rutile-type PdF2: calculated and measured properties

### Lattice constant a
| source | value | notes |
|---|---|---|
| PBE | 4.915 Å | calculated |
| lab | 4.93 Å | rutile |

### Lattice constant c
| source | value | notes |
|---|---|---|
| PBE | 3.493 Å | calculated |
| lab | 3.389 Å | rutile, X-ray powder diffraction |

### Formation energy
| source | value | notes |
|---|---|---|
| PBE0 | -1.415 eV/atom | calculated |
| HSE06 | -1.389 eV/atom | calculated |
| PBE | -1.11 eV/atom | calculated |
| lab | -495 kJ/mol, or -1.71 eV per atom | formation enthalpy, at 298 K, by solution calorimetry |